Simulation summary

When a 2D sheet of TiMo3S6Se2 is calculated with MS2 (remark: doubtful: the gap is so narrow that the bands may be crossed or inverted), the calculated lowest direct bandgap is 0.188 eV.

We ran r2SCAN on cubic Au3Cu [Pm-3m, cubic] (+2% uniaxial strain along [001]) and found that its D(E) averaged from about 0.2 eV below to about 0.2 eV above EF is 0.311 states/eV per atom, its mean Fermi velocity ⟨vF⟩ is 9.071 10⁵ m/s, its elastic strain energy is 1.246 meV/atom and its tension-positive uniaxial stress is 1.342 GPa.

As measured, Li2PdP2O7 (Imma) has a = 12.586, b = 7.495, c = 5.812 Å (powder XRD, on the paper's own axes). When orthorhombic Li2PdP2O7 [Imma, orthorhombic] is calculated with PBE, the unit-cell edge length a is 6.510 Å, the lattice constant b is 13.18 Å, the unit-cell parameter c is 7.331 Å, the theoretical density is 3.106 g/cm³ and the avg. NN distance rNN is 1.658 Å.

We ran PBE on hexagonal Mn6InSn [P-6m2, hexagonal] (remark: not the ground state) and found that its magnetization M is 1.4 μB/atom.

We ran MACE-MPA-0 (machine-learned potential) on PtNi3GeSi3 [Pm] and found that its E_form is -0.5 eV/atom.

We ran HSE06 on tetragonal Hf2SnSiO8 [I-4m2, tetragonal] and found that its calculated lowest direct bandgap is 5.348 eV.

When cubic WAu [Pm-3m, cubic] is calculated with PBE, the calculated bandgap is 0.0 eV.

We ran LDA on tetragonal Pb2MgSeTe2 [I4mm, tetragonal] (remark: doubtful: it includes the strain energy of another functional's geometry) and found that its E_form is -0.5 eV/atom.